Calculated properties

compound, symmetry, case, measured, theory, remark, result
C₈PbSi₇, No. 6, -, -, PET-OMAD-S+D3(BJ) (machine-learned potential), -, GH 138.4 GPa; polycrystalline Young's modulus (Hill) 337.6 GPa; Poisson's ratio (Voigt–Reuss–Hill average) 0.220; vL (polycrystal) 9.031 km/s; transverse elastic wave velocity in the polycrystal 5.412 km/s; elastic Debye temperature θD 802.0 K
ZrN (zirconium nitride), No. 194, -, -, LDA, -, electronic density of states near the Fermi level (within about 0.2 eV) 0.377 states/eV per atom
SnZnS2, P-6m2, -, -, PW91, -, hole eff. mass (directional harmonic avg.) 1.315 m0
orthorhombic SiSe2, Ibam, -, -, r²SCAN+D3(BJ), -, CBM effective mass 0.67 m0
AsClHg₂, No. 160, -, -, LDA, -, average volume per atom 28.7 Å^3/atom
ZrTe₅ (zirconium pentatelluride), No. 63, under uniaxial strain of +1% in the [100] direction, "ZrTe5 (orthorhombic Cmcm): a = 3.98, b = 14.5, c = 13.72 Å (earlier experimental structure determination, on the paper's own axes); unstrained ZrTe5 (Cmcm): density 6.079 g/cm³ (298 K, pycnometry)", PBE+D3(BJ), -, a-axis lattice constant 4.012 angstrom; cell parameter along the b axis 14.29 angstrom; c-axis length 13.52 angstrom; ρ_calc 6.246 g cm⁻³; avg. NN distance rNN 2.900 angstrom; shortest center-to-vertex distance in the Te coordination polyhedron 2.794 angstrom
Pb₃S₂Se₃TeZn₃, No. 157, -, -, PET-OMat-S (machine-learned potential), -, average volume per atom 30.3 Å^3/atom
S₂Te₂TiW, No. 187, pressure: 6 GPa, -, LDA, -, theoretical Eg 0.00 eV
AlGa₆Sb₇, No. 160, under uniaxial strain of +1.6% in the [0001] direction, -, PET-OMat-S (machine-learned potential), -, total energy per atom referenced to zero strain 2.021 meV atom⁻¹; applied uniaxial stress (σ > 0 for tension) 1.343 GPa
ZnO (zinc oxide), No. 131, -, -, r2SCAN, doubtful, electronic density of states near the Fermi level (within about 0.2 eV) 0.018 states/eV per atom
GeW, No. 198, -, -, PBEsol, -, ρ_calc 14.01 g cm⁻³; avg. NN distance rNN 2.488 angstrom; a-axis lattice constant 4.954 angstrom; average distance from the W site to its 13 nearest neighbors 2.834 angstrom
MgSb₂O₆ (magnesium antimonate), No. 65, -, "MgSb2O6 (P42/mnm): optical gap 4.05 eV (the middle of three measurements from 3.86 to 4.3 eV, at an unstated temperature)", PBEsol+D3(BJ), -, theoretical minimum direct band gap 0.598 eV
HfLiO₆ScZr, No. 82, -, -, r2SCAN, doubtful: it includes the strain energy of another functional's geometry, enthalpy of formation -3.35 eV atom⁻¹
C₃N₃NbTi₅, No. 156, -, -, PBE, -, a-axis lattice constant 3.050 angstrom; c-axis length 15.03 angstrom; ρ_calc 5.627 g cm⁻³; avg. NN distance rNN 2.150 angstrom
MgCu2, Fd-3m, at 15 GPa, -, LAK, -, electronic density of states near the Fermi level (within about 0.2 eV) 0.403 states/eV per atom
O₂PbSn, No. 99, -, -, PBE+D3, -, CBM effective mass 0.28 m0